DFT-r2SCAN predicts that MgPt (space group P4/mmm) has an enthalpy of formation of -0.91 eV atom⁻¹. Experiment gives MgPt (P213) a formation enthalpy of -157 kJ/mol, or -0.816 eV per atom (give or take 0.022, at 298 K, by solution calorimetry).